HLE16 gives ordered YGa2Sc0.5Al0.5N4 [Amm2] (-3% strain along [001], no Poisson relaxation) a calculated band gap of 2.51 eV. PBEsol predicts that Mn5S6 [P-31c] (remark: not the ground state) has a mean atomic volume of 13.5 A^3/atom. PET-OMat-S (machine-learned potential) gives Fe5CoNi [Cm] an incompressibility of 166 GPa. PET-OMat-S (machine-learned potential) predicts that TaRu4Ge3 [I4/mmm] has an elastic constant C44 of 54.20 GPa, a Poisson's ratio (Hill) of 0.375, a polycrystalline P-wave velocity of 4.988 km/s, a transverse acoustic velocity v_T in polycrystalline form of 2.230 km/s and a Debye temperature from elastic constants of 306.8 K. HSE06 predicts that hexaindium heptasulfide [P2_1/m] has a calculated smallest direct gap of 0.826 eV. In experiments on it, the band gap is 0.75 eV (intrinsic dark conductivity). HSE06 gives Mg4WTe3O16 [C2] ((001) in-plane biaxial strain of -3%) a mean atomic volume of 10.5 A^3/atom. HISS gives ScMnH5 [C2/c] (remark: doubtful) a mean atomic volume of 7.2 A^3/atom. r2SCAN gives ordered BaCd2Si1.5Ge0.5O7 [Pm] a mean atomic volume of 16.1 A^3/atom. LDA predicts that fluorite-type lanthanum dihydride [Fm-3m] has a mean atomic volume of 14.3 A^3/atom. Experiment gives it a volume of 15.00 Å³/atom (diffraction). PBEsol gives Cu4AlGa2BS8 [C2] ((001) in-plane biaxial strain of -1%) a mean atomic volume of 16.8 A^3/atom. TM predicts that CoPdN3 [R3c] (constrained to the CoPdO3 lattice) has an electronic DOS in a window of about ±0.2 eV centered on the Fermi energy of 0.526 states/eV per atom. HSE06 predicts that Ruddlesden-Popper strontium orthotitanate [I4/mmm] (shear strain of +3% between the [110] and [001] directions) has a calculated band gap of 3.54 eV. In the lab, unstrained Sr2TiO4 (I4/mmm) shows a band gap of 3.25 eV (powder, photoelectrochemical photocurrent spectrum). PBEsol gives BaSbO3 [C2/m] (under uniaxial strain of +2.25% in the [001] direction) (remark: doubtful) a direction-averaged hole mass m_h (harmonic mean) of 0.643 mₑ. PBEsol gives Cs2PtTeO6 [P-3m1] (remark: doubtful) a m_e* of 4.26 mₑ. PBEsol predicts that CoRh3Bi4P4 [P1] (-3% (100) biaxial strain, out-of-plane dimension fixed) has an energy difference ΔE with respect to the unstrained lattice of 34.23 meV per atom and an average in-plane stress (tensile positive) of -10.31 GPa. MACE-MPA-0 (machine-learned potential) gives CaCu2Al [R-3m] a mean atomic volume of 19.6 A^3/atom. r2SCAN predicts that Cu2GeSTe2 [Imm2] (shear strain of +0.75% between the [100] and [010] directions) has an average nearest-neighbor distance ⟨d_NN⟩ of 2.386 angstrom, a minimum distance from Te to its nearest neighbors of 2.548 angstrom and a d_max from Te to its first coordination shell of 2.618 angstrom. r2SCAN predicts that ZnS [P63mc] has a mean atomic volume of 19.6 A^3/atom. In experiments on it, the volume is 19.78 Å³/atom (16-layer polytype, diffraction). HSE06 predicts that La6Zn4CdSi [Cmmm] has an electronic DOS in a window of about ±0.4 eV centered on the Fermi energy of 0.692 states/eV per atom. PBEsol+DMFT predicts that MnFe5Al6 [P4/mmm] (shear strain of +1.12% between the [110] and [001] directions) has a max. long-lived d moment (PM state) of 2.100 Bohr magnetons and a maximum equal-time d-shell moment of 2.636 Bohr magnetons. MACE-MPA-0 (machine-learned potential) gives NdCuIn3 [I4mm] an E_form of -0.32 eV per atom. PBEsol+DMFT predicts that ScAgTiSe4 [Imma] (on the lattice of ScAgZrSe4) has a max. long-lived d moment (PM state) of 0.027 Bohr magnetons and a maximum equal-time d-shell moment of 1.430 Bohr magnetons. DD-RSH-CAM gives PdN2F14 [I4/m] a calculated smallest direct gap of 9.644 eV. PET-OMat-S (machine-learned potential) predicts that Ta4V5 [I4/mmm] has an E_form of 0.04 eV per atom. HLE16 gives carbon disulfide [Cmce] ((001) in-plane biaxial strain of -1.6%) a calculated smallest direct gap of 3.779 eV. HSE06 gives CuB2GeO6 [R-3] a maximum local spin moment of 0.833 Bohr magnetons. SevenNet-0 (machine-learned potential) gives TlCdCrI6 [P312] a frequency of the lowest Γ-point optical mode (negative values denote imaginary frequencies) of 20.82 cm-1. GLLB-SC gives Mg2PbZnTe4 [Pm] a m_e* of 0.40 mₑ. r2SCAN predicts that AuPd4 [R-3m] has an E_form of -0.02 eV per atom. MACE-MPA-0+D3(BJ) (machine-learned potential) gives ordered Ga0.875Al0.125Te0.125Se0.875 [P3m1] a Voigt–Reuss–Hill shear modulus of 20.37 GPa, a Young's modulus E in the Hill approximation of 51.40 GPa, an elastic constant C11 of 81.15 GPa, an elastic constant C12 of 24.85 GPa, an elastic constant C13 of 17.16 GPa and an elastic constant C33 of 52.11 GPa. MVS gives GaBN2 [P3m1] a calculated band gap of 3.88 eV. PBEsol predicts that CdHfSiO5 [C2/c] has a mean atomic volume of 12.6 A^3/atom.